Compound & Symmetry & measured & Theory & Remark & Volume [Å³ per atom] \\
\hline
Hf$_2$SeTe$_3$ & P$\bar{3}$m1 & - & r2SCAN+D3(BJ) & - & 29.5 \\
nickel silicide (Ni$_2$Si) & P$\bar{6}$2m & Ni2Si (P63/mmc): volume 10.51 Å³/atom (diffraction) & r2SCAN & - & 10.7 \\
Zn$_5$SeTe$_4$ & I$\bar{4}$m2 & - & PET-MAD-S 1.6 (machine-learned potential) & - & 27.3 \\
LiBC & P6$_3$/mmc & - & r2SCAN & - & 7.6 \\
In$_2$AsBi & I$\bar{4}$2d & - & r2SCAN & - & 33.1 \\
NpS & Fm-3m & - & LDA+U & - & 20.9 \\
NaSO$_4$ & P$\bar{1}$ & volume 12.66 Å³/atom (150 K, diffraction) & r2SCAN+D3(BJ) & - & 12.5 \\
Sc3Pt3CuGe2 & P-62m & - & PBEsol & - & 16.3 \\
Mo2Ge3 & C2/m & - & MACE-MPA-0 (machine-learned potential) & - & 17.1 \\
SrVSbO6 & Cm & - & PET-OMAD-S+D3(BJ) (machine-learned potential) & - & 13.5 \\
MnRaSbF & P4/nmm & - & PBEsol & not the ground state & 24.5 \\
V6MoSi & Pm-3 & - & PBEsol & - & 13.2 \\
Sc-Pt-Zn-Ga compound ScPt$_2$Zn$_2$Ga$_2$ & R$\bar{3}$m & - & r2SCAN & - & 16.3 \\
lithium hafnium nitride (LiHf$_2$N$_3$) & C2/m & - & PET-OMat-S (machine-learned potential) & - & 11.6 \\
Sn$_2$Ir$_6$GeB$_6$ & Fmmm & - & r2SCAN & - & 12.6 \\
In$_2$Cd$_2$AgNaS$_6$ & Pm & - & PBEsol & - & 25.0 \\
Mg-Ru-Pd-In compound Mg$_3$RuPd$_2$In$_3$ & P$\bar{6}$2m & - & PBEsol & - & 18.2 \\
TiNb2Ge & Cmcm & - & r2SCAN+D3(BJ)-ATM & - & 16.5 \\
niobium tungsten nickel germanide (Nb$_3$WNi$_4$Ge$_4$) & Pm & - & HSE06 & - & 13.8 \\
RbCsI$_2$Cl$_{12}$ & R$\bar{3}$m & - & LDA & - & 27.3 \\
Al-Mo-W compound Al$_2$MoW$_4$ & R$\bar{3}$m & - & PET-OMat-S (machine-learned potential) & - & 15.9 \\
magnesium mercury sulfide (MgHgS$_2$) & Cm & - & r2SCAN & - & 22.2 \\
Mn-Ir-Al compound MnIr$_2$Al$_3$ & P4/mmm & - & r2SCAN & - & 13.5 \\
Nb$_2$AgCuCs$_4$S$_8$ & F222 & - & PBEsol & - & 30.6 \\
barium lanthanum tantalum oxide (Ba$_2$LaTaO$_6$) & C2/m & - & PBEsol & - & 15.8 \\
yttrium palladium boride (Y$_2$Pd$_6$B) & R$\bar{3}$m & - & r2SCAN & - & 16.2 \\
NbRbAsO$_5$Cl & P4/nmm & - & r2SCAN+D3(BJ)-ATM & - & 19.0 \\
TiAl3 & Fmmm & - & r2SCAN & - & 15.6 \\
Ti-Ni-Al compound TiNiAl$_2$ & P3m1 & - & PBEsol & - & 14.3 \\
titanium germanide (TiGe$_2$) & P6$_2$22 & TiGe2 (Fddd): volume 15.97 Å³/atom (diffraction) & PET-MAD-S 1.6 (machine-learned potential) & - & 15.8 \\
Zn$_2$Cd$_2$TeS$_3$ & Cm & - & Stillinger-Weber (force field) & - & 24.3 \\
Ta-Ag-Cu compound TaAg$_2$Cu & P4/mmm & - & PBEsol & - & 15.4 \\